First-principles data

formula; space group; case; theory; remark; refractive index; birefringence; observed
beta-CdP2; P43212; on the r2SCAN structure; hybrid DFT (HSE06); on the structure from r²SCAN, of the electrons alone, at long wavelengths; 2.86; 0.0961; refractive index 3.281 (single crystal, at 632.8 nm, along c, 293 K)
lawrencite (FeCl2); R-3m, rhombohedral; -; hybrid DFT (HSE06); of the electrons alone, at long wavelengths; 1.71; 0.256; refractive index 1.57 (lawrencite, at 589 nm)
NaCl-type LiBr; -; -; DFT (r2SCAN); of the electrons alone, at long wavelengths; 1.79; 0.000; refractive index 1.783 (cubic, single crystal, at 589 nm, 298 K)
LiBa4Ta3O12; P63mc; -; DFT (r2SCAN); of the electrons alone, at long wavelengths; 2.08; 0.0632; -